Simulation summary

crystal & space group & case & theory & remark & result & experiment \\
\hline
LaSeF & #187 & - & HSE06 & - & computed smallest direct gap 2.197 eV & LaSeF (P4/nmm): band gap = 2.2 eV \\
Si₃C & #157 & - & PBEsol & - & shear modulus (VRH average) 92.01 GPa; VRH-averaged elastic modulus E 225.4 GPa; Γ-point frequency of the computational cell's topmost phonon branch 816.2 1/cm; mixing enthalpy (reference states: Si and C, both in space group P63/mmc) 60.62 meV atom⁻¹; ν (Hill average) 0.225; empirically predicted hardness H_V 13.89 GPa & - \\
ZnMoN2 & P63/mmc & -0.75% biaxial strain in the (10-10) plane & AM05 & - & V/N 9.5 Å3/atom & - \\
Hf₂GaSb₃ & #115 & external pressure of 1.5 GPa & HSE06 & - & lowest q = 0 optical phonon frequency ν_opt (minus sign if imaginary) 80.72 1/cm & - \\
HgSb₂Te₂Cl₂ & #12 & - & rSCAN & doubtful & directionally averaged hole effective mass (harmonic mean) 2.888 m₀ & - \\
HfV₂Ga₄ & #139 & - & r2SCAN & - & formation energy per atom -0.42 eV/atom & - \\
Ti4NbCo & P4/mmm & - & MACE-MPA-0 (machine-learned potential) & doubtful: it relaxed to a cell whose proportions differ from the given one's by over 8% & bulk elastic modulus 144 GPa & - \\
EuCa2Zn2 & Cmmm & - & PBEsol & - & bulk elastic modulus 27 GPa & - \\
PbSi5C4Ge2 & P3m1 & - & SevenNet-0 (machine-learned potential) & doubtful: it relaxed to a cell whose proportions differ from the given one's by over 8% & V/N 15.0 Å3/atom & - \\
Ca₂BiCl & #166 & - & PET-MAD-S 1.6 (machine-learned potential) & without LO-TO splitting & highest-frequency Γ mode without LO–TO splitting 210 1/cm & - \\
In₂Ga₃BSb₆ & #25 & - & optB88-vdW & - & V/N 30.5 Å3/atom & - \\
Ir₄NiAu & #123 & - & r2SCAN+rVV10 & - & V/N 14.0 Å3/atom & - \\
ScTa₃Ag₄ & #107 & - & SOGGA11 & - & near-Fermi-level density of states (DOS, window half-width ≈ 0.2 eV) 0.612 states/eV per atom & - \\
CoCuAl & #107 & uniaxial strain ε = -1.2% along [110] & LDA & - & near-Fermi-level density of states (DOS, window half-width ≈ 0.2 eV) 0.516 states/eV per atom; average band velocity magnitude at E_F 3.703 10⁵ m/s & - \\
Ta₇Mo & #65 & ε_biax = -2.4% in the (010) plane & EAM (force field) & - & strain energy 14.88 meV atom⁻¹; mean in-plane stress σ_∥ (positive = tensile) -5.511 GPa & - \\
Cl₃F & #36 & external pressure of 2 GPa & r2SCAN+D3(BJ) & - & lowest q = 0 optical phonon frequency ν_opt (minus sign if imaginary) -26.37 1/cm & - \\
ScGaS₃ & #11 & - & rVV10 & - & V/N 23.1 Å3/atom & - \\
W4SiC2P & P-6m2 & - & BEEF-vdW & - & formation energy per atom 0.08 eV/atom & - \\
In₄Al₂AsPSb₄ & #5 & external pressure of 3 GPa & HSE06 & without LO-TO splitting & highest-frequency Γ mode without LO–TO splitting 371 1/cm & - \\
YRu2Sb2 & I4/mmm & - & r2SCAN & without LO-TO splitting & highest-frequency Γ mode without LO–TO splitting 261 1/cm & - \\
CuGa₂AsSe₂ & #119 & - & SCAN & doubtful: it includes the strain energy of another functional's geometry & formation energy per atom -0.46 eV/atom & - \\
ScGaN₂ & #8 & uniaxial strain ε = -1% along [010] & DD-r2SCANH & - & computed smallest direct gap 3.468 eV & - \\
WTiPd₄ & #123 & - & HISS & - & near-Fermi-level density of states (DOS, window half-width ≈ 0.2 eV) 0.595 states/eV per atom & - \\
InSbO4 & Cmcm & on the lattice of InAsO4 & HSE06 & without LO-TO splitting & highest-frequency Γ mode without LO–TO splitting 827 1/cm & - \\